r2SCAN run on tetragonal Nb4C5 in I4/m finished: volume = 12.2 Å³/atom
optB88-vdW run on rhombohedral BaCaPt3Cu in R3m finished: volume = 20.2 Å³/atom
PBEsol run on monoclinic CaRu2S4O2 in C2 finished: volume = 16.2 Å³/atom
PBEsol run on tetragonal Ti3VCo4 in P4/mmm finished: volume = 12.4 Å³/atom
optPBE-vdW run on orthorhombic SrLaPd2As2 in Imm2 finished: volume = 23.5 Å³/atom
rev-vdW-DF2 run on tetragonal PbFAt in P4/nmm finished: volume = 28.1 Å³/atom
r2SCAN run on tetragonal HfGeO4 (hafnium germanate) in I4_1/a finished: volume = 10.3 Å³/atom [observed: volume 10.34 Å³/atom (diffraction)]
PBEsol run on Sc5Sb2P2Se in C2/m finished: volume = 21.0 Å³/atom
SOGGA run on monoclinic Sc6As5Se in C2/m finished: volume = 19.7 Å³/atom
PBEsol run on tetragonal BaRuIrAs2 in I-4m2 finished: volume = 20.9 Å³/atom
PBEsol run on monoclinic Rh2CoSe6 in C2/m finished: volume = 17.9 Å³/atom
r2SCAN run on cubic Er3GaO in Pm-3m finished: volume = 20.3 Å³/atom